[vdW-DF2] orthorhombic PtMg2Ca (space group Cmcm): density of states within about 0.2 eV of the Fermi energy = 0.576 states/eV per atom
[r²SCAN+rVV10] monoclinic ordered Co3Al2.5Ga1.5 (space group Pm), Pm-ordered, unlike-pair fraction 42%: density of states within about 0.4 eV of the Fermi energy = 0.662 states/eV per atom
[mBEEF] tetragonal MoGd2O6 (space group I-42m), at 16 gigapascals: computed band gap E_g = 3.40 eV; vs expt.: MoGd2O6 (C2/c) at ambient pressure: band gap = 3.28 eV (powder, absorption edge from reflection spectrum)
[PBEsol+DMFT] tetragonal Co3Nb (space group I4/mmm), at 3 gigapascals: highest long-lived on-site d-electron moment in the paramagnetic (PM) phase = 0.416 μ_B, largest unscreened (instantaneous) d-shell local moment = 1.726 μ_B, quasiparticle mass renormalisation = 1.632